Computed values

Q: What does DFT (LDA) give for NbNi7 in P-6m2?
A: The ΔEf is -0.14 eV atom⁻¹.

Task: estimate the MS-B86bl result for MnNiGa2 in P4/mmm (remark: doubtful: it includes the strain energy of another functional's geometry).
Answer: ΔEf -0.32 eV atom⁻¹

Task: estimate the DFT (PBEsol) result for delafossite PdCoO2.
Answer: electronic DOS in a window of about ±0.2 eV centered on the Fermi energy 0.169 states/eV per atom and mean magnitude of the group velocity on the Fermi surface 5.071 10⁵ m/s

Q: What does DFT (r2SCAN) give for Ba5As2OSe in P4/mmm?
A: The Voigt–Reuss–Hill shear modulus is 23.14 GPa, the Hill Young's modulus EH is 58.12 GPa, the stiffness matrix element C11 is 81.02 GPa, the stiffness matrix element C12 is 18.14 GPa and the stiffness matrix element C13 is 20.78 GPa.

Task: estimate the PET-OMAD-S (machine-learned potential) result for In3Ga2As2Sb3 in Cm (remark: without LO-TO splitting).
Answer: highest phonon wavenumber at q = 0 (without LO–TO splitting) 231 cm^-1

Q: What does hybrid DFT (HSE06) give for CdHgZn6Te8 in Cm (-3% uniaxial strain along [010])?
A: The computed band gap Eg is 1.40 eV.

Task: estimate the MACE-MPA-0 (machine-learned potential) result for MoNbCN in C2/m.
Answer: Voigt–Reuss–Hill shear modulus 69.01 GPa, Hill Young's modulus EH 188.9 GPa, Poisson's ratio (Voigt–Reuss–Hill average) 0.368, longitudinal acoustic velocity (polycrystalline average) 6.352 km s⁻¹, polycrystalline shear wave velocity 2.899 km s⁻¹ and θD from the mean sound velocity 439.2 K

Task: estimate the AM05 result for SrRu2S6 in P-31m.
Answer: cell volume per atom 18.5 Å3/atom

Q: What does hybrid DFT (HSE06) give for UNi4Zn in F-43m (under biaxial strain of +0.8% in the (001) plane)?
A: The computed band gap Eg is 0.00 eV.

Task: estimate the MS1 result for Mg4In3Ge in P4/mmm.
Answer: ΔEf -0.15 eV atom⁻¹

Q: What does r2SCAN+D3(BJ) give for C9H8BrNO2 in P-1 (at 4 GPa) (remark: doubtful: the cell isn't fully relaxed)?
A: The hole conductivity effective mass (directional harmonic mean) is 0.913 mₑ.

Task: estimate the PBEsol+D3 result for C9H5N in P-1 (at 1 GPa) (remark: doubtful).
Answer: electron effective mass 2.51 mₑ

Task: estimate the hybrid DFT (HSE06) result for CaNaAuGeS4 in C2.
Answer: minimum first-shell distance around Ca 2.847 Å and longest Ca–X distance (X = first-shell neighbor) 3.565 Å

Q: What does MACE-MPA-0 (machine-learned potential) give for AuNiS2 in C2/c (remark: without LO-TO splitting)?
A: The highest phonon wavenumber at q = 0 (without LO–TO splitting) is 363 cm^-1.

Q: What does HSE06+D3(BJ) give for Sn5SSe5Te4 in P3m1 (under biaxial strain of -2% in the (0001) plane)?
A: The computed band gap Eg is 0.00 eV.

Task: estimate the MACE-MPA-0 (machine-learned potential) result for Sc6RuSe2 in P-62m.
Answer: ΔEf -0.85 eV atom⁻¹

Q: What does DFT (PBEsol) give for LaGaTeSe in Pm?
A: The ΔEf is -1.24 eV atom⁻¹.

Q: What does SevenNet-0 (machine-learned potential) give for Fe6CoSi in P4/mmm (under biaxial strain of +1.5% in the (110) plane)?
A: The cell volume per atom is 11.4 Å3/atom.

Task: estimate the DFT (PBEsol) result for Cu2SnTe3 in Cm (chemically ordered, Imm2).
Answer: cell volume per atom 28.0 Å3/atom

Q: What does optB86b-vdW give for HfMo3S6Te2 in P3m1?
A: The electronic DOS in a window of about ±0.4 eV centered on the Fermi energy is 0.188 states/eV per atom.

Task: estimate the HSE06+D3 result for C10H8As3O6V in C2 (remark: doubtful: it relaxed to a cell whose proportions differ from the given one's by over 8%).
Answer: computed minimum direct energy gap 2.967 eV

Q: What does G0W0+BSE give for HfSi5N8 in I-4?
A: The refractive index at λ = 589 nm from the Bethe–Salpeter equation is 2.287.

Task: estimate the vdW-DF-cx result for C6H22Br4N2Sn in P-1 (at 4 GPa).
Answer: hole conductivity effective mass (directional harmonic mean) 2.093 mₑ

Q: What does DFT (r2SCAN) give for NbO (niobium(II) oxide) in I-4m2 (remark: doubtful)?
A: The cell volume per atom is 12.6 Å3/atom.
As measured, NbO (Pm-3m) has a volume of 12.44 Å³/atom (diffraction).

Task: estimate the rev-vdW-DF2 result for InAlS2 in I4/mcm.
Answer: computed band gap Eg 0.00 eV

Task: estimate the optB88-vdW result for ScIr2Cd in Fm-3m (on the lattice of ScIr2In).
Answer: electronic DOS in a window of about ±0.2 eV centered on the Fermi energy 0.506 states/eV per atom and mean magnitude of the group velocity on the Fermi surface 6.407 10⁵ m/s

Task: estimate the DFT (r2SCAN) result for Au4SnGeSb2 in Imma (Imma chemical order, 62% hetero-pairs).
Answer: computed band gap Eg 0.00 eV

Task: estimate the DFT (LDA) result for S (elemental sulfur) in I4/mmm (at 3 GPa).
Answer: lowest Γ-point phonon frequency excluding acoustic modes (imaginary reported as negative) 199.9 cm^-1

Task: estimate the DFT (PBEsol) result for CrSO6 in P4/mmm.
Answer: electronic DOS in a window of about ±0.2 eV centered on the Fermi energy 0.534 states/eV per atom, spin polarization near the Fermi level 2.13 % and maximum atom-resolved spin moment 0.565 μ_B

Q: What does rev-vdW-DF2 give for alpha-nitrogen (N) (uniaxial strain ε = -1.2% along [110])?
A: The cell volume per atom is 20.8 Å3/atom.

Q: What does SCAN give for Ge3Sn2SiN8 in Pm?
A: The computed minimum direct energy gap is 1.807 eV.

Q: What does DFT (r2SCAN) give for Ga2TaBiO8 in Cmmm (at 6 GPa)?
A: The computed minimum direct energy gap is 0.855 eV.